Simulation summary

Crystal; Space group; expt.; Functional; Volume [Å³/atom]
BaYNi10; #47; -; DFT-r2SCAN; 14.1
SrCeInBr6; P-31c; -; r²SCAN+U; 39.9
ScRh4Ge6; #121; -; DFT-r2SCAN; 17.1
Rb2BeTe2; Ibam; -; r²SCAN+rVV10; 35.4
K2MnZr2Te6; #12; -; r²SCAN+rVV10; 33.8
Ni3Sn; #194; volume 12.89 Å³/atom (diffraction); DFT-r2SCAN; 12.5
Rb4KReO6; #12; -; DFT-r2SCAN; 18.4
YbPdP; #109; -; DFT-r2SCAN; 19.1
Hg2Te2Cl; P-1; -; r²SCAN+rVV10; 32.1
NH4NiWSe4; #1; -; r²SCAN+rVV10; 17.1
Pu2Ir5B4; #69; -; DFT-r2SCAN; 14.0
Tl3NdDy2Te6; #12; -; r²SCAN+rVV10; 34.6
KPt3O6; Cmmm; -; DFT-r2SCAN; 12.2
Ni2In3; #164; volume 17.65 Å³/atom (diffraction); DFT-r2SCAN; 17.6
Ba6Pt2AuN; #146; -; DFT-r2SCAN; 36.7
HfTa6Mo2; #12; -; DFT-r2SCAN; 17.9